Computed values

BLYP run on full-Heusler Ni2HfSn (Fm-3m) finished: volume = 16.2 Å³ per atom [measured: volume = 15.19 Å³/atom (diffraction)]
RPA run on Ir₂S₃ (Pbcn), r2SCAN-optimized structure finished: formation energy = -0.44 eV per atom [measured: formation enthalpy = -234 kJ/mol, or -0.485 eV/atom]
BEEF-vdW, with its ensemble's spread run on Th₂S₃ (Pnma) finished: formation energy = -1.99 eV per atom [measured: formation enthalpy = -262 kcal/mol (298 K)]
r2SCAN meta-GGA run on Bi₇O₅F₁₁ (C2) finished: lattice constant a = 13.547 Å, lattice constant b = 5.536 Å, lattice constant c = 9.178 Å, cell angle β = 95.73 degrees [measured: a = 13.524, b = 5.529, c = 9.189 Å (293 K, powder X-ray diffraction, on the paper's own axes)]
revPBE run on CeNiC₂ (Amm2) (remark: in its own antiferromagnetic order) finished: net magnetic moment = 0.00 μB per atom
r2SCAN meta-GGA run on rock-salt NaBr (Fm3̄m) (remark: without LO-TO splitting) finished: highest zone-center phonon frequency = 139 cm⁻¹ [measured: NaBr (Fm-3m): highest zone-centre phonon = 135 cm⁻¹ (film, far-infrared transmission)]
DFT (PBEsol) run on monoclinic KClO₃ finished: lattice constant a = 4.645 Å, lattice constant b = 5.601 Å, lattice constant c = 7.081 Å, cell angle β = 109.14 degrees [measured: a = 4.657, b = 5.591, c = 7.099 Å (single crystal, single-crystal X-ray diffraction, on the paper's own axes)]
revPBE run on α-Fe₂O₃ finished: volume = 10.3 Å³ per atom [measured: volume = 10.09 Å³/atom (diffraction)]
vdW-DF3-opt2 run on Ta4AlC3 (P63/mmc) finished: bulk modulus = 246 GPa [measured: bulk modulus = 261 GPa (high-pressure X-ray diffraction)]
optB86b-vdW run on Tl2O3 (Ia-3) finished: lattice constant a = 10.680 Å [measured: a = 10.591 Å (cubic)]
revPBE run on rutile-type CrO₂ finished: formation energy = -1.75 eV per atom [measured: formation enthalpy = -590 kJ/mol, or -2.04 eV/atom (298 K)]
G₀W₀@r²SCAN, plus r²SCAN's shift by spin-orbit coupling run on KInS2 (C2/c), on the r2SCAN+rVV10 structure finished: theoretical band gap = 3.90 eV
HSEsol run on Yb (Fm-3m) finished: lattice constant a = 5.443 Å [measured: a = 5.46 Å (fcc, 298 K)]
RPBE run on LiBaB9O15 (R-3c) finished: volume = 12.4 Å³ per atom [measured: volume = 11.43 Å³/atom (diffraction)]
B3LYP run on Li2In2SiSe6 (Cc), on the r2SCAN+rVV10 structure finished: theoretical least direct gap = 2.79 eV [measured: band gap = 2.54 eV (powder)]
r²SCAN+rVV10 with independent particles and HSE06's gap run on stibnite Sb₂S₃, geometry: r2SCAN-rVV10 (remark: at long wavelengths) finished: refractive index = 3.37, birefringence = 0.553 [measured: refractive index = 4.49 (stibnite, single crystal, at 589 nm, smaller of two measured principal indices), size of the birefringence = 0.61 (stibnite, single crystal, at 610 nm, difference of two measured principal indices)]
PBE0 run on pyrite-type RuSe₂ finished: lattice constant a = 5.935 Å [measured: a = 5.934 Å (pyrite)]
optB88-vdW run on V₄O₇ (P1̄) finished: lattice constant a = 5.530 Å, lattice constant b = 6.786 Å, lattice constant c = 7.023 Å, cell angle α = 64.43 degrees, cell angle β = 70.68 degrees, cell angle γ = 75.24 degrees [measured: a = 5.504 Å (four-circle X-ray diffraction, on the paper's own axes)]
revPBE run on zinc-blende BeS (F4̄3m) finished: formation energy = -1.01 eV per atom [measured: formation enthalpy = -230 kJ/mol]
r2SCAN meta-GGA run on Mn₃Al₂Si₃O₁₂ garnet finished: cohesive energy = 6.03 eV per atom
HSE06+D3 run on CsSmCdSe₃ (Cmcm) (remark: 4f levels left out) finished: theoretical band gap = 2.97 eV [measured: band gap = 2.47 eV (single crystal, (010) face)]
RPBE run on diamond cubic Si finished: TO phonon at Γ = 499 cm⁻¹, LO phonon at Γ = 499 cm⁻¹ [measured: zone-centre TO phonon = 508 cm⁻¹ (diamond, 300 K, Raman), zone-centre LO phonon = 519.2 cm⁻¹ (diamond)]
vdW-DF3-opt2 run on L12 Cu₃Au (Pm3̄m) finished: lattice constant a = 3.753 Å [measured: a = 3.74 Å (ordered cubic)]
HSEsol run on corundum-type Mg₄Nb₂O₉ finished: volume = 10.5 Å³ per atom [measured: volume = 10.79 Å³/atom (diffraction)]
optB88-vdW run on Cs₃Nb₂AsSe₁₁ (Cc) finished: lattice constant a = 15.368 Å, lattice constant b = 13.810 Å, lattice constant c = 10.233 Å, cell angle β = 98.30 degrees
BLYP run on Eu₂ZnGe₂OS₆ (P4̄2₁m) finished: spin moment of Eu = 6.77 μB
DFT (PBE) run on CaZn2N2 (P-3m1) finished: lattice constant a = 3.473 Å, lattice constant c = 6.039 Å [measured: a = 3.464, c = 6.01 Å (powder X-ray diffraction)]
revPBE run on andradite (Ca₃Fe₂Si₃O₁₂) finished: elastic constant C33 = 224 GPa, elastic constant C44 = 68.4 GPa, elastic constant C66 = 68.4 GPa [measured: C44 = 85 GPa (andradite, garnet, single crystal, 298 K, 96 mol% andradite)]
r²SCAN+D4 run on Cs2CuCl4 (Pnma) finished: theoretical band gap = 0.76 eV
SCAN run on AlTi₄N₃ (P6₃/mmc) finished: volume = 11.2 Å³ per atom [measured: volume = 11.33 Å³/atom (diffraction)]
optB88-vdW run on phenakite-type Li₂MoO₄ finished: volume = 13.6 Å³ per atom [measured: volume = 13.49 Å³/atom (150 K, diffraction)]
DFT (PBE) run on Bi-I finished: longitudinal speed of sound = 2.22 km/s, transverse speed of sound = 1.17 km/s, Debye temperature = 111 K [measured: longitudinal speed of sound = 2.18 km/s (plate (bulk) velocity), transverse speed of sound = 1140 m/s, or 1.14 km/s (α-As type), Debye temperature = 120 K (compiled low-temperature limit)]